DFT results

[SevenNet-0 (machine-learned potential)] V3Mn6Al2Ga (Immm): V/N = 12.3 Å³ per atom
[PBE0] AgCuIn2Te4 (I-4, #82): lowest optical-branch frequency at the BZ center (negative for an imaginary mode) = 41.63 1/cm
[PET-MAD-S 1.6+D3(BJ) (machine-learned potential)] Po3TeSe8 (C2, #5): isotropic shear modulus μ (Hill approximation) = 8.93 GPa, VRH-averaged elastic modulus E = 23.47 GPa, maximum phonon frequency at Γ (simulation cell) = 198.2 1/cm, ΔH_mix relative to TeSe2 (C2) and PoSe2 (C2) = 3.243 meV/atom, Voigt-Reuss-Hill Poisson ratio ν_VRH = 0.315
[PET-OMat-S (machine-learned potential)] BeZnS2 (P-4m2, #115): second-order elastic constant C44 = 58.50 GPa, Voigt-Reuss-Hill Poisson ratio ν_VRH = 0.260, polycrystalline longitudinal elastic wave velocity vl = 6.484 km/s, transverse acoustic velocity vT in polycrystalline form = 3.692 km/s, Debye characteristic temperature from elastic data = 473.4 K
[GGA-PBEsol] ZrV2N3 (P4/nmm), on the lattice of ZrTi2N3: DOS within ~0.4 eV of EF = 0.735 states/eV per atom
[r2SCAN+D4] MgSeO4 (I-4, #82), (001) plane strained biaxially by +0.75%: mean electronic dielectric constant ε∞ = 2.104, directionally averaged long-wavelength refractive index = 1.451, ne − no = 0.002
[DFT-LDA] CaCd2C3N6 (C2/m): mh* (harmonic average over directions) = 1.295 m_e, isotropic shear modulus μ (Hill approximation) = 20.62 GPa, VRH-averaged elastic modulus E = 57.92 GPa, maximum phonon frequency at Γ (simulation cell) = 2082 1/cm, ΔH_mix relative to CdCN2 (R-3m) and CaCN2 (R-3m) = -0.585 meV/atom, Voigt-Reuss-Hill Poisson ratio ν_VRH = 0.405
[HSE] In4GaAs5 (I-4, #82): computed bandgap energy = 0.53 eV; vs experimental value: In0.8Ga0.2As (alloy, zinc blende, F-43m): band gap = 0.55 eV (film, 77 K, photoluminescence)
[HSE] AlB2-type MnB2: E_f = -0.21 eV per atom; vs experimental value: formation enthalpy = -94.14 kJ/mol (298 K)
[r2SCAN+D3(BJ)] α-Bi2SeO5, +4.5% biaxial strain in (001), no Poisson relaxation (remark: without LO-TO splitting): highest-frequency Γ mode without LO–TO splitting = 811 1/cm
[PBEsol+D3(BJ)] RbIO3 (Pmn21): lowest optical-branch frequency at the BZ center (negative for an imaginary mode) = 23.45 1/cm
[BEEF-vdW] RbCu3S2 (C2/m, #12): V/N = 19.8 Å³ per atom